DFT results

Formula; Space group; Case; Functional; Remark; Result; experimental value
ordered In₀.₈Al₀.₂Sb; I4̄m2; -; PET-OMat-S (machine-learned potential); -; formation energy from the elements -0.11 eV atom⁻¹; -
AlNi₂Cu₃; P6/mmm; -; DFT-HSE06; -; formation energy from the elements 0.04 eV atom⁻¹; -
SrPtZn; P6₃/mmc; -; DFT-HSE06; -; bulk modulus K 60 GPa; -
BaMnSO; P2₁/m; cell parameters taken from BaCoSO; vdW-DF-C09; -; calculated band-gap energy 1.15 eV; -
monoclinic hafnium dioxide; P2₁/c; external pressure of 4 GPa; DFT-r2SCAN; -; "unit-cell parameter a 5.066 Å; cell parameter along the b axis 5.179 Å; cell length c 5.225 Å; D_calc 10.33 g cm⁻³; mean NN distance 2.066 Å; shortest O–neighbor distance in the first coordination shell 2.037 Å"; "HfO2 (P21/c): a = 5.117, b = 5.175, c = 5.291 Å (on the paper's own axes); HfO2 (monoclinic, baddeleyite type, P21/c) at ambient pressure: density = 10.108 g/cm³ (298 K, X-ray density)"
YLuO3; R32; -; PET-OMat-S (machine-learned potential); -; "elastic constant C44 72.55 GPa; Hill-averaged Poisson ratio 0.298; isotropic aggregate VP 5.686 km/s; vt (polycrystal) 3.052 km/s; Debye temperature ΘD from the average sound velocity 419.5 K"; -
silver(I) selenate; Fddd; cell parameters taken from Ag₂SO₄; DFT-HSE06; -; calculated Eg (direct) 2.213 eV; -
3R-tungsten disulphide; R3m; +1.2% strain applied along the [11̄00] axis; rev-vdW-DF2; -; "lowest zone-centre optic mode frequency (negative when imaginary) 288.7 cm⁻¹; average lattice thermal conductivity at room temperature 114.9 W/mK; κL perpendicular to c at room temperature 170.8 W/mK; mean phonon thermal conductivity κph at room temperature, excluding phonon-isotope scattering 155.2 W/mK"; unstrained WS2 (P63/mmc): thermal conductivity = 53 W/(m K) (bilayer), thermal conductivity = 124 W/(m K) (in the basal plane, 295 K)
Cd2AsI; I-42d; -; AM05; -; average volume per atom 33.6 Å³/atom; -
Zr₂MoPd; P4/mmm; cell parameters taken from Ta₂MoPd; DFT-PBEsol; without LO-TO splitting; highest optical phonon frequency at Γ 271 cm⁻¹; -
ZrNbAs₂; P6̄m2; -; DFT-r2SCAN; -; average volume per atom 19.3 Å³/atom; -
C₄N₆; Cmce; external pressure of 2 GPa; HSE06+D3(BJ); -; calculated Eg (direct) 2.888 eV; -
3R beta-CuCNS; R3m; -; PET-OMat-S+D3(BJ) (machine-learned potential); -; formation energy from the elements 0.11 eV atom⁻¹; -
ordered In₀.₅Ga₀.₅As₀.₅Sb₀.₅; R3m; -; PET-OMat-S (machine-learned potential); "metallic, and in good metals electrons carry most of the heat; the lattice part leaves out scattering by electrons, so may be too high"; "average lattice thermal conductivity at room temperature 5.881 W/mK; κL perpendicular to c at room temperature 5.820 W/mK; lattice thermal conductivity in the c direction at room temperature 6.002 W/mK; mean phonon thermal conductivity κph at room temperature, excluding phonon-isotope scattering 5.906 W/mK"; -
ScAu₄; I4/m; +1.6% strain applied along the [110] axis; DFT-r2SCAN; -; "cell length c 4.015 Å; D_calc 15.55 g cm⁻³; mean NN distance 2.880 Å; shortest Au–neighbor distance in the first coordination shell 2.872 Å; distance from Au to its farthest first-shell neighbor 3.054 Å; mean lateral strain ε_lat -0.572 %"; -
W₂B₃; Imm2; -; PET-OMat-S (machine-learned potential); -; average volume per atom 9.8 Å³/atom; -